Simulation summary

crystal & symmetry & case & functional & computed E_g [eV] & experiment \\
\hline
SnSiC2 & P3m1 & -2.25% biaxial strain in the (0001) plane & PBEsol0 & 3.0 & - \\
Ni7CoGe4Si4 & Pm & - & r²SCAN & 0.0 & - \\
Al2YLuO6 & P4/mmm & under an applied pressure of 8 GPa & PBEsol & 2.9 & - \\
Co3NiSiPb & P3m1 & uniaxially strained by -1.5% along [0001], zero transverse strain & r2SCAN+rVV10 & 0.0 & - \\
GeBi2Se2Te2 & I-4m2 & - & r2SCAN+rVV10 & 0.0 & - \\
NbTa2Se2Te4 & Cm & - & r2SCAN+rVV10 & 0.0 & - \\
cubic perovskite PbSnO3 & Pm-3m & - & LDA (VWN) & 1.3 & PbSnO3 (Fd-3m): band gap 2.8 eV (powder, UV-vis diffuse reflectance) \\
SnGe5 & C2/m & biaxially strained by -0.5% in the (001) plane & LDA & 0.0 & - \\